wurtzite zinc selenide (space group #186) / WC / mean atomic volume 23.0 Å³/atom [experiment: volume = 22.39 Å³/atom (diffraction)]